Formula, Symmetry, Case, Theory, Remark, Result, lab value
intermetallic Ir5Co3Al8, "Amm2, orthorhombic", +2% biaxial strain in the (100) plane, SevenNet-0 (machine-learned potential), -, V/N 13.1 Å³/atom, -
rubidium sodium bismuth fluoride Rb2NaBiF6, "P4/mmm, tetragonal", on the lattice of Cs2NaBiF6, DFT-PBEsol, -, lowest Γ-point phonon frequency excluding acoustic modes (imaginary reported as negative) -75.11 cm-1, -
cadmium zinc oxide CdZn2O3, "P63mc, hexagonal", +2.4% uniaxial strain along [0001], DFT-PBEsol, doubtful: the gap is so narrow that the bands may be crossed or inverted, calculated minimum vertical band gap 0.035 eV, -
CsCl-type YMg, -, started as Pmma, DFT-PBEsol, -, V/N 26.6 Å³/atom, volume = 27.20 Å³/atom (diffraction)